Simulation summary

## InTe (indium monotelluride) in P6₃/mmc, no. 194
TPSS results
calculated band gap: 0.31 eV
experimental value: InTe (P63/mmc): band gap 1.8 eV (film, 2 layers, scanning tunnelling spectroscopy)

## 4H-SnS2 in P63mc, sheet, 5 layers
revPBE+D3(BJ) results
remark: doubtful
ionization potential: 6.44 eV
experimental value: SnS2 (P-3m1): ionisation energy 6.54 eV

## (001)-oriented AlSc₂N₃ surface in I4/mmm, no. 139, d_slab = 6.5 Å
DFT (r2SCAN) results
calculated smallest direct gap: 1.172 eV

## SiC (silicon carbide) in P3m1, no. 156, N(C) (site 2 of 5), 1-in-20 replacement
PBE+D3(BJ) results
remark: doubtful: it includes the strain energy of another functional's geometry
substitution energy: -0.39 eV